Simulation summary

r2SCAN meta-GGA predicts that rhombohedral potassium niobium oxide (space group R3m) (+1.5% axial strain along [1-100] at fixed cross-section) (remark: without LO-TO splitting) has a highest optical phonon frequency at Γ of 593 cm^-1. In the lab, unstrained KNbO3 (R3m) shows a highest zone-centre phonon of 600 cm⁻¹ (A1(TO) frequency).

r2SCAN meta-GGA gives Si6GeC5 (space group P31m) (+4.5% [1-100]/[0001] shear strain) (remark: without LO-TO splitting) a highest optical phonon frequency at Γ of 820 cm^-1.

HSEsol gives Al5AsSb4 (space group R3m) (remark: without LO-TO splitting) a highest optical phonon frequency at Γ of 368 cm^-1.

r2SCAN meta-GGA predicts that NaLiCdO2 (space group C2/m) ((001) in-plane biaxial strain of +1.5%) (remark: without LO-TO splitting) has a highest optical phonon frequency at Γ of 554 cm^-1.

rVV10 gives gallium germanium telluride (GaGeTe) (space group C2/m) (+2.25% axial strain along [100] at fixed cross-section) (remark: doubtful: it relaxed to a cell whose proportions differ from the given one's by over 8%; without LO-TO splitting) a highest optical phonon frequency at Γ of 257 cm^-1. Measurements on unstrained GaGeTe (alpha, trigonal layered, R-3m) find a highest zone-centre phonon of 296 cm⁻¹ (300 K, Raman scattering).

PET-OMAD-S (machine-learned potential) gives niggliite (PtSn) ((11-20) in-plane biaxial strain of -0.8%) (remark: without LO-TO splitting) a highest optical phonon frequency at Γ of 196 cm^-1.

DFT (PBEsol) gives KIn4I5 (space group I4/m) (remark: without LO-TO splitting) a highest optical phonon frequency at Γ of 121 cm^-1.

r2SCAN meta-GGA gives SrCaCd2 (space group Fm-3m) (remark: without LO-TO splitting) a highest optical phonon frequency at Γ of 151 cm^-1.

DFT (PBEsol) gives NbZrCN (space group R3m) (remark: without LO-TO splitting) a highest optical phonon frequency at Γ of 627 cm^-1.

DFT (PBEsol) predicts that VRu2 (space group Immm) (remark: without LO-TO splitting) has a highest optical phonon frequency at Γ of 238 cm^-1.

r2SCAN meta-GGA gives BaPt3O6 (space group Cmmm) (remark: without LO-TO splitting) a highest optical phonon frequency at Γ of 678 cm^-1.

HSE06 hybrid DFT predicts that TiMo2Mn (space group F-43m) (fixed WMo2Mn cell) (remark: without LO-TO splitting) has a highest optical phonon frequency at Γ of 290 cm^-1.

DFT (PBEsol) gives LiScAlBiO6 (space group R3) (under uniaxial strain of -1.5% in the [1-100] direction) (remark: without LO-TO splitting) a highest optical phonon frequency at Γ of 674 cm^-1.

r2SCAN meta-GGA predicts that LaGeN2F (space group Cmcm) (under uniaxial strain of -2.4% in the [100] direction) (remark: without LO-TO splitting) has a highest optical phonon frequency at Γ of 981 cm^-1.

r2SCAN meta-GGA predicts that Cd4SSe2Te (space group P-4m2) (remark: without LO-TO splitting) has a highest optical phonon frequency at Γ of 248 cm^-1.

DFT (PBEsol) gives platinum monogermanide (PtGe) (space group C2/m) (at p = 2 GPa) (remark: without LO-TO splitting) a highest optical phonon frequency at Γ of 263 cm^-1.